Calculated properties

At the SevenNet-l3i5 (machine-learned potential) level, InN4Sc2Y (I-4m2) shows a K0 of 173 GPa.
At the DFT-PBEsol level, AlBaSn (P-6m2) shows a K0 of 41 GPa.
According to r2SCAN+D4, B3InSb4 (P-43m) has a K0 of 81 GPa.
According to optB88-vdW, Ru (Fm-3m) has a K0 of 309 GPa. Measurements on Ru (P63/mmc) find a bulk modulus of 321 GPa.
According to DFT (r2SCAN), RuP2 (Pnnm) (on the lattice of RuAs2) has a K0 of 91 GPa.
At the PET-MAD-S 1.6 (machine-learned potential) level, Si3SrZn (I4mm) shows a K0 of 66 GPa.
At the SevenNet-l3i5 (machine-learned potential) level, AuSn3Zr5 (P6_3/mcm) shows a K0 of 104 GPa.
At the PET-OMat-S (machine-learned potential) level, Cd4N (Pm-3m) shows a K0 of 58 GPa.
At the MACE-MPA-0 (machine-learned potential) level, O8Si2SnTi (Pmmm) shows a K0 of 214 GPa.
At the SevenNet-0 (machine-learned potential) level, Sc3InN4 (P4/mmm) shows a K0 of 196 GPa.
At the DFT-PBEsol level, Ca2O4Si (P2_1/c) shows a K0 of 93 GPa. Experimentally, it has a bulk modulus of 103 GPa (powder).
At the PET-OMat-S (machine-learned potential) level, V4Hf2C5 (R-3m) shows a K0 of 233 GPa.
At the PET-MAD-S 1.6+D3(BJ) (machine-learned potential) level, α-MgCl2 (R-3m) shows a K0 of 23 GPa.
At the PET-MAD-S 1.6+D3(BJ) (machine-learned potential) level, BiF4Li (R-3m) shows a K0 of 52 GPa.
At the PET-OMat-S (machine-learned potential) level, TaNb2Ru9 (Cmmm) shows a K0 of 253 GPa.
According to MACE-MPA-0 (machine-learned potential), FeNi7 (Fm-3m) has a K0 of 207 GPa.
According to PET-OMat-S (machine-learned potential), Al4As4In3P3 (R3m) has a K0 of 63 GPa.
According to EAM (force field), Fe2Co3Ni3 (P4mm) has a K0 of 160 GPa.
According to EAM (force field), FePd (R-3m) has a K0 of 172 GPa.
At the PET-OMat-S (machine-learned potential) level, MgPb2SeTe2 (P-3m1) (on the lattice of Pb2CdSeTe2) shows a K0 of 40 GPa.
According to PET-OMat-S (machine-learned potential), HfNb4C2N3 (R3m) has a K0 of 269 GPa.
At the DFT-PBE level, Co (Fm-3m) shows a K0 of 226 GPa. Measurements on Co (Fm-3m) find a bulk modulus of 187 GPa (fcc).
According to PET-OMat-S (machine-learned potential), CoNbNiSi2 (I-4m2) has a K0 of 193 GPa.
At the DFT-PBEsol level, FeGa (Pm-3m) shows a K0 of 200 GPa.